DFT results

Within DFT (PBE), a N_{C} center in GeSiCSn in P3m1, No. 156 (11.1% N) is found to have an a of 3.762 Å, a lattice constant c of 6.218 Å, an average distance from the dopant site to its nearest neighbor of 1.843 Å and a relative change in volume per atom of 0.424 %.
When bulk GeCrTe3 (R-3) is measured, the band gap is 0.6 eV (indirect, approximate). A freestanding sheet of GeCrTe3 in R-3, No. 148 (2 layers) was studied in HSEsol, where its calculated bandgap equals 0.9 eV.
Within DFT (PBEsol), the TiIrSi2 (001) surface in P21/m, No. 11 (18.1 Å film) is found to have a calculated bandgap of 0.0 eV.
A Sb_{As}⁰ center in Al4AsSb3 in Cm, No. 8 (32-atom cell) was studied in DFT (PBEsol), where its calculated width of the largest electronic gap close to E_F equals 0.914 eV and its calculated electronic gap between occupied and empty levels equals 0.914 eV.
When SnS2 (P-3m1) is measured, the band gap is 2.1 eV (n-type). Within DFT (PBE), an In_{Sn} center in SnS2 in I41/amd, No. 141 (1 in 8) is found to have a calculated width of the largest electronic gap close to E_F of 1.086 eV and a calculated electronic gap between occupied and empty levels of 0.000 eV.
the HfZrTiN3 (010) surface in Imm2, No. 44 (4.4 Å film) was studied in DFT (PBEsol), where its WF equals 2.7 eV.
A F_{O} center (4-fold site) in Ca4Al6O13 in I-43m, No. 217 (1 in 26) was studied in vdW-DF (remark: doubtful), where its total spin magnetic moment of the cell equals 0.407 Bohr magnetons and its maximum local spin moment equals 0.074 Bohr magnetons.
Na2LiN3C3O3 in Cm, No. 8 was studied in GW (G0W0@PBE), where its calculated bandgap equals 7.6 eV.
In the lab, Ir2ZnB2 (I4/mmm) shows a = 2.963, c = 12.621 Å (diffraction). Within DFT (PBEsol), Ir2ZnB2 in I4/mmm, No. 139 is found to have an a of 2.955 Å and a lattice constant c of 12.62 Å.
Experimentally, BaS (cubic, Fm-3m) has an ionisation energy of 4.9 eV (298 K, photoelectric threshold). Within DFT (PBE), the rocksalt BaS (110) surface (20.2 Å film) is found to have a VBM depth below vacuum of 3.7 eV.
A V_{K}⁰ center in cubic KTaO3 (40-atom cell) was studied in DFT (r2SCAN), where its mean radial displacement of the defect's first coordination shell (positive outward) equals 0.028 Å and its displacement d_max of the most displaced host atom equals 0.028 Å.
Within DFT (PBEsol), the NbIrSi (001) surface in Pnma, No. 62 (10.9 Å film) is found to have a surface energy per unit area of 3.1 J/m2.
Within DFT (PBE), SnGeSi in C2/m, No. 12 (remark: doubtful: it includes the strain energy of another functional's geometry) is found to have a formation enthalpy of 0.1 eV/atom.
Within PET-OMat-S (machine-learned potential), the ZrTi2N3 (001) surface in Immm, No. 71 (9.3 Å film) is found to have a surface energy per unit area of 2.8 J/m2.
In experiments on BN (cubic, F-43m), the electron affinity is -0.3 eV. Within DFT-LDA, a sheet of BN in P-6m2 (2 layers) (remark: doubtful) is found to have an E_vac − E_CBM of 2.0 eV.
Within DFT (PBEsol), Zn4TiSiO8 in F-43m is found to have an orientationally averaged effective hole mass (harmonic average) of 1.200 mₑ, a Voigt–Reuss–Hill shear modulus of 60.14 GPa, a Hill Young's modulus E_H of 163.0 GPa, an elastic stiffness coefficient c11 of 246.8 GPa, an elastic stiffness coefficient c12 of 158.3 GPa and an elastic stiffness coefficient c44 of 73.90 GPa.
Within DFT (PBE), Au2AgPd in P-6m2, No. 187 is found to have a V/N of 17 A^3/atom.
In the lab, YOs2 (P63/mmc) shows a = 5.307, c = 8.79 Å (hexagonal Laves C14, MgZn2-type, 300 K, powder XRD). C14 YOs2 in P63/mmc, No. 194 was studied in DFT (r2SCAN), where its a equals 5.267 Å, its lattice constant c equals 8.931 Å, its calculated density equals 14.53 g/cm³, its mean nearest-neighbour (NN) spacing equals 2.768 Å and its closest atom–atom distance equals 2.563 Å.
InGaAl8P10 in Pm, No. 6 was studied in HSE06@PBE, where its calculated bandgap equals 2.1 eV.
Measurements on Nb (Im-3m) find a volume of 18.07 Å³/atom (diffraction). Within optB88-vdW, Nb in Im-3m, No. 229 is found to have a V/N of 18 A^3/atom.
Within SCAN, Al2AsSb in R3m, No. 160 is found to have an orientationally averaged effective hole mass (harmonic average) of 0.206 mₑ.
the InGa2Sb3 (010) surface in Cm, No. 8 (6.7 Å film) was studied in DFT (r2SCAN), where its VBM depth below vacuum equals 4.8 eV.
A freestanding sheet of Zr2Pt2SeS7 was studied in DFT (PBEsol) (remark: doubtful), where its VBM depth below vacuum equals 6.2 eV.
Within DFT (PBE), the Ta2Co (101) surface in I4/mcm, No. 140 (3.9 Å film) is found to have a surface energy per unit area of 2.7 J/m2.